Calculations on Hf₂Mn₃Ga (space group R3̄m) (+1% (0001) biaxial strain) with DFT (LDA) yield an average volume per atom of 13.8 Å3/atom.

With DFT-PBEsol, we obtain for Zr2Co3Al (space group R-3m) an average volume per atom of 13.9 Å3/atom.

Calculations on TiNb₃C₂P₂ (space group P3m1) with r2SCAN+SOC yield an average volume per atom of 13.4 Å3/atom.

Calculations on zinc tin antimonide (space group I4̄2d) (-0.75% (110) biaxial strain) with DFT-HSE06 yield an average volume per atom of 31.4 Å3/atom.

With DFT-PBEsol, we obtain for CsVCl₆ (space group F4̄3m) (remark: doubtful: two programs disagree under PBEsol) an average volume per atom of 31.4 Å3/atom.

Calculations on ZrNiCuAl (space group F-43m) with DFT (LDA) yield an average volume per atom of 13.8 Å3/atom.

Calculations on HfMoS₃Te (space group P3m1) (+0.8% (0001) biaxial strain) with optPBE-vdW yield an average volume per atom of 22.8 Å3/atom.

With vdW-DF, we obtain for 2H-WS2 (space group P63/mmc) an average volume per atom of 19.8 Å3/atom. In the lab, it shows a volume of 17.68 Å³/atom (diffraction).

With DFT-r2SCAN, we obtain for orthorhombic lanthanum orthotantalate an average volume per atom of 13.7 Å3/atom. Experiment gives LaTaO4 (Cmc21) a volume of 13.61 Å³/atom (diffraction).

With DFT-r2SCAN, we obtain for Ga₂Al₂PAs₃ (space group Fmm2) (+0.75% (001) biaxial strain) an average volume per atom of 22.4 Å3/atom.

Calculations on Y₂AlSi₂ (space group Immm) with DFT-r2SCAN yield an average volume per atom of 20.4 Å3/atom. In the lab, it shows a volume of 20.17 Å³/atom (diffraction).

With DFT-r2SCAN, we obtain for Ag₂CdHfSe₂Te₂ (space group Fmm2) an average volume per atom of 30.7 Å3/atom.

With MACE-MPA-0 (machine-learned potential), we obtain for InGaSb₂ (space group C222) an average volume per atom of 26.1 Å3/atom.

With WC, we obtain for GaAlIn₂PAs₃ (space group Pmm2) an average volume per atom of 24.7 Å3/atom.

With DFT (LDA), we obtain for Ga₂GeTe (space group I4̄2d) (+3% (001) biaxial strain) an average volume per atom of 26.4 Å3/atom.

With AM05, we obtain for PbSnSeS (space group Pmm2) an average volume per atom of 26.4 Å3/atom.

With DFT-PBEsol, we obtain for YZnAsO (space group R-3m) an average volume per atom of 17.0 Å3/atom.

Calculations on Y₂ScInN₄ (space group Pmmm) (external pressure of 5 GPa) with DFT-PBEsol yield an average volume per atom of 12.8 Å3/atom.

With DFT-r2SCAN, we obtain for CaIrGa₃ (space group I4mm) an average volume per atom of 19.2 Å3/atom.

With mBEEF, we obtain for SrMgAl₄ (space group P6/mmm) (+1% axial strain in the [112̄0] direction) an average volume per atom of 22.4 Å3/atom.

Calculations on BeCd₃Se₂Te₂ (space group Pmm2) with DFT-HSE06 yield an average volume per atom of 28.6 Å3/atom.

Calculations on Pb₄HgS₃Se₂ (space group I4mm) with DFT-PBEsol yield an average volume per atom of 25.7 Å3/atom.

With DFT-r2SCAN, we obtain for Nb₂VCu (space group Ama2) an average volume per atom of 15.5 Å3/atom.

With PET-MAD-S 1.6 (machine-learned potential), we obtain for GaHBr (space group Immm) an average volume per atom of 26.0 Å3/atom.